According to DFT (r2SCAN), rhombohedral HfCo3 (space group #166) has a ρ of 11.31 g/cm³, an energy above the convex hull of competing phases of 51 meV atom⁻¹, a cohesive energy of the solid of 5.33 eV/atom and a density of states at the Fermi energy of 0.98 per eV per atom. At the DFT (r2SCAN) level, PtGa (space group P6/mmm) shows an E_f of -0.60 eV/atom. Experiment gives PtGa (P213) a formation enthalpy of -114.6 kJ/mol (298 K, direct synthesis calorimetry). According to r²SCANh, orthorhombic GaGeSi3As (space group #19) has a calculated band-gap energy of 1.78 eV. According to DFT (r2SCAN), tetragonal ZnGeTeO6 (space group #102) has a V/N of 10.4 A^3/atom.